First-principles data

Compound  Space group  Case  Theory  Remark  Result  measured
cadmium germanium nitride (11-20)  R3m, #160  film 6.7 angstroms in thickness  DFT (PBE)  -  ⟨dNN⟩ 1.914 Å; film thickness (nucleus to nucleus) 5.853 Å; closest atom–atom distance 1.766 Å  -
AgLi3PCl  R3m, #160  -  PET-OMat-S (machine-learned potential)  -  V/N 20.5 Å^3/atom  -
WMoS4  Cm, #8  two-dimensional structure, layer number N = 1  SCAN  -  electron affinity χ 4.13 eV  -
Mo3NbS8  Pmm2, #25  -  LDA (VWN)  doubtful  DOS near EF (about ±0.4 eV) 0.239 states/eV per atom  -
cubic indium(III) nitride (110)  -  film 10.6 angstroms in thickness  PET-OMAD-S (machine-learned potential)  -  E_surf 1.45 J/m^2  -
Sc2YN3 (010)  Immm, #71  film 9.4 angstroms in thickness  DFT (PBE)  -  electron affinity χ 3.17 eV  -
rutile iridium dioxide (001)  -  film 4.7 angstroms in thickness  DFT (PBEsol)  -  E_surf 2.93 J/m^2  -
V3B4 (100)  Immm, #71  film 5.9 angstroms in thickness  DFT (PBEsol)  -  DOS near EF (about ±0.2 eV) 0.534 states/eV per atom  -
Na2H6SnO6  R-3  sheet, 2 layers  DFT-LDA  -  electron affinity χ 2.46 eV  -
3R-molybdenum diselenide  -  two-dimensional structure, layer number N = 1  PET-OMat-S+D3(BJ) (machine-learned potential)  -  E_f -0.58 eV/atom  -
wurtzite zinc sulphide (10-10)  -  film 6.6 angstroms in thickness  PBE+D3(BJ)  doubtful: it includes the strain energy of another functional's geometry  E_surf 0.62 J/m^2  -
Si3N4  -  (0001) film, about 7 Å thick, with Sb for the outermost N  DFT (PBE)  -  electron affinity χ 3.67 eV  -
PdPt3  Pm-3m  -  DFT (PBE)  doubtful  DOS near EF (about ±0.4 eV) 1.561 states/eV per atom; ΔH_mix from the Fm-3m end members Pd and Pt -23.25 meV per atom  -
Ga2NAs  P3m1, #156  -  PBEsol+D3(BJ)  -  DOS near EF (about ±0.2 eV) 0.135 states/eV per atom  -
B3 zinc(II) oxide  -  neutral hydrogen interstitial, 32-site supercell, μ_O at the O-rich limit  PBE+D3  doubtful: it includes the strain energy of another functional's geometry  energy of formation 0.85 eV  -
CoRh  P-6m2, #187  -  SevenNet-0 (machine-learned potential)  -  V/N 12.6 Å^3/atom  -
WMoO4  Cm  -  DFT (PBE)  doubtful: it includes the strain energy of another functional's geometry  E_f -1.92 eV/atom  -
Al3PAs2 (010)  Cc, #9  film 11.9 angstroms in thickness  revPBE  doubtful: it includes the strain energy of another functional's geometry  E_surf 0.71 J/m^2  -
Pt2ZrSe6  P-3m1, #164  iodine-for-selenium substitution (site 2 of 3), 1/24 substitution  r²SCAN+D3(BJ)  -  DOS near EF (about ±0.4 eV) 0.272 states/eV per atom  -
AlGa2N3  Cmc21, #36  germanium-for-aluminum substitution, 1/4 substitution  DFT (PBEsol)  -  cell parameter a 3.177 Å; unit-cell parameter b 16.48 Å; cell parameter along the c axis 5.180 Å; average distance from the dopant site to its 4 nearest neighbors 1.924 Å; relative change in volume per atom 2.149 %  -
Ti2SiGe3  P2/c  -  DFT (PBEsol)  -  V/N 15.1 Å^3/atom  -
MgZn2O3  Imm2  (010) surface, 14.5 Å film  DFT (PBE)  doubtful: it includes the strain energy of another functional's geometry  E_surf 0.95 J/m^2  -
L10 iron palladium  -  -  BLYP  -  magnetic moment 1.61 μ_B/atom  FePd (alloy, Fm-3m): saturation moment per atom = 1.685 μB (magnetic induction)
AuCuMg2F6  Fm-3m, #225  -  DFT (PBEsol)  doubtful: the cell and its end members may not have kept one structure  mixing energy relative to MgAuF3 and MgCuF3 in the Pm-3m structure 0.469 meV per atom  -
GaAl5P6  Cm  neutral P vacancy (site 5 of 6), 36-atom cell, from the pure elements  DFT (PBE)  -  energy of formation 3.97 eV  -
Al2GaInY2N6  P1, #1  neutral antisite indium on the yttrium sublattice (site 1 of 2), 36 atoms per supercell, pure elements as reference  r2SCAN meta-GGA  doubtful: it includes the strain energy of another functional's geometry  energy of formation 3.23 eV  -
MoVN2  P63/mmc, #194  neutral molybdenum monovacancy, cell size N_atoms = 32  DFT-LDA  -  DOS near EF (about ±0.4 eV) 0.489 states/eV per atom  -
BiSbSTe2  R3m, #160  -  optB86b-vdW  doubtful: it includes the strain energy of another functional's geometry  E_f -0.22 eV/atom  -
VSiC2  P63mc  neutral Si-on-C antisite (next to 3 Si and 1 V), 32-atom cell, from the pure elements  DFT (PBE)  doubtful: it includes the strain energy of another functional's geometry  energy of formation 2.85 eV  -
Ir2ReNbTi4  R-3m, #166  neutral antisite rhenium on the iridium sublattice, cell size N_atoms = 32  optB88-vdW  -  DOS near EF (about ±0.4 eV) 0.688 states/eV per atom  -
Hf5SiN8  F-43m, #216  neutral antisite silicon on the nitrogen sublattice (next to 4 Hf), cell size N_atoms = 28  HSE06 hybrid DFT  -  calculated maximum gap around the Fermi energy 0.506 eV; calculated highest occupied to lowest unoccupied eigenvalue gap 0.000 eV  -
GaInPSb  Pm, #6  -  SevenNet-0 (machine-learned potential)  -  V/N 28.0 Å^3/atom  -